DFT results

Calculations on caesium hexafluoroiridate(IV) (space group Fm-3m) ((111) in-plane biaxial strain of +3%) with CHGNet 0.3.0 (machine-learned potential) yield an atomic volume of 22.3 Å³/atom. In the lab, unstrained Cs2IrF6 (P-3m1) shows a volume of 18.78 Å³/atom (296 K, diffraction).

With DFT-PBEsol, we obtain for La2Sc3LuO9 (space group P3m1) an atomic volume of 12.8 Å³/atom.

With DFT-PBEsol, we obtain for AsNO (space group Cc) a modulus of rigidity (Hill average) of 24.79 GPa, a Young's modulus (Voigt–Reuss–Hill average) of 61.35 GPa, a polycrystalline Poisson's ratio ν (Hill average) of 0.237, an isotropic aggregate VP of 4.333 km/s and a transverse acoustic velocity vT in polycrystalline form of 2.543 km/s.

Calculations on Fe2NiRhGe8 (space group Immm) with DFT-PBEsol yield a DOS near EF (about ±0.4 eV) of 0.390 states/eV per atom, a spin polarization P close to the Fermi level of 17.48 % and a largest single-site spin moment (m_max) of 0.721 Bohr magnetons.

Calculations on MgCd3SeTe3 (space group P3m1) with PET-MAD-S 1.6 (machine-learned potential) yield a B0 of 39 GPa.

With PET-MAD-S 1.6 (machine-learned potential), we obtain for MgZrHg (space group P4/nmm) (remark: doubtful: it relaxed to a cell whose proportions differ from the given one's by over 8%) a B0 of 68 GPa.

Calculations on ZrO2 (space group Pnma) with DFT-PBEsol (remark: doubtful) yield a hole conductivity effective mass (directional harmonic mean) of 1.230 m_0.

With OFR2, we obtain for ZrCo2Al (space group Fm-3m) a formation energy per atom of -0.55 eV per atom.